monoclinic Pb<sub>6</sub>SeTe<sub>5</sub> in P2/m by GGA-PBEsol => calculated smallest direct gap 0.430 eV
NaI in Fm-3m by GW (G0W0@PBE) => calculated smallest direct gap 5.653 eV [experimental value: band gap 5.9 eV (at an uncertain temperature)]
orthorhombic SiGe in Imm2 by HSE => calculated smallest direct gap 1.121 eV
trigonal Hg<sub>4</sub>SSe<sub>2</sub>Te in P3m1, on the lattice of Cd4SSe2Te by PBE0 (remark: doubtful: the k-mesh, or the interpolation on it, may be too coarse) => calculated smallest direct gap 0.709 eV
hexagonal Bi<sub>2</sub>InGaO<sub>6</sub> in P-6m2, at 1.5 GPa by PBE0@PBE => calculated smallest direct gap 3.840 eV
monoclinic In<sub>2</sub>GaAlN<sub>4</sub> in Pm, +3% biaxial strain in the (010) plane by PBE0@PBE => calculated smallest direct gap 2.049 eV
orthorhombic HfZrTi<sub>2</sub>O<sub>8</sub> in C222 by WC => calculated smallest direct gap 2.215 eV
orthorhombic Ge<sub>3</sub>Si<sub>5</sub> in Pmm2, +1.5% biaxial strain in the (001) plane by GW (G0W0@PBE) (remark: doubtful: the step to a band edge, which was taken from another method's bands, may not hold here) => calculated smallest direct gap 0.828 eV
monoclinic HfSnGe<sub>4</sub>Si<sub>2</sub>O<sub>16</sub> in C2/m by mBJ => calculated smallest direct gap 3.917 eV
rhombohedral WSTe in R3m by HSE06@PBE => calculated smallest direct gap 1.983 eV
hexagonal K<sub>6</sub>ZnS<sub>4</sub> in P6<sub>3</sub>mc, +0.75% uniaxial strain along [11-20] by GGA-PBE => calculated smallest direct gap 1.937 eV
orthorhombic Mg<sub>2</sub>Zn<sub>3</sub>O<sub>5</sub> in Imm2, +3.6% biaxial strain in the (010) plane, other dimensions held by RPBE => calculated smallest direct gap 1.499 eV [experimental value: Zn0.6Mg0.4O (alloy, wurtzite, P63mc): optical gap 4.35 eV (film, 298 K, approximate, excitonic absorption edge, barrier layers, optical transmittance)]